- LuYO3 (P63/mmc): r²SCAN ρ 7.08 g cm⁻³, formation energy with respect to competing phases 75 meV atom⁻¹, energy of cohesion 7.18 eV/atom
- Sc4GeS2 (R-3m): r²SCAN bulk elastic modulus 77 GPa
- CaCu2SnSe4 (I-4): r²SCAN volume 25.9 Å³ per atom
- Ca2TiO4 (P4122): HSE E_form -3.16 eV/atom
- wurtz-stannite AgCd2GaS4: r²SCAN E_form -0.72 eV/atom
- Pd5Ge2 (C2/c), interstitial Cl: r²SCAN binding energy for single-Cl insertion -1.06 eV, excess volume of the cell with one added Cl atom over the pristine cell 25.0 Å³, change in total magnetization of the cell upon insertion of one Cl atom 0.00 Bohr magnetons
- CuAs2 (P21/c): r²SCAN total magnetic moment per atom 0.00 μB/atom
- GdCuO2 (R-3m): r2SCAN+U+rVV10 volume 15.9 Å³ per atom
- calcite-type InBO3 (R-3c): r2SCAN+rVV10 G-modulus 78 GPa, Young's modulus 205 GPa
- CuMg5O6 (C2/m): r2SCAN+U+rVV10 volume 9.3 Å³ per atom
- PbGeO3 (R-3), neutral Pb vacancy (VPb): r²SCAN vacancy-induced Δμ_tot 0.00 Bohr magnetons
- ZnRh2O4 (Fd-3m): r²SCAN volume 11.1 Å³ per atom [experimental value: volume = 11.12 Å³/atom (diffraction)]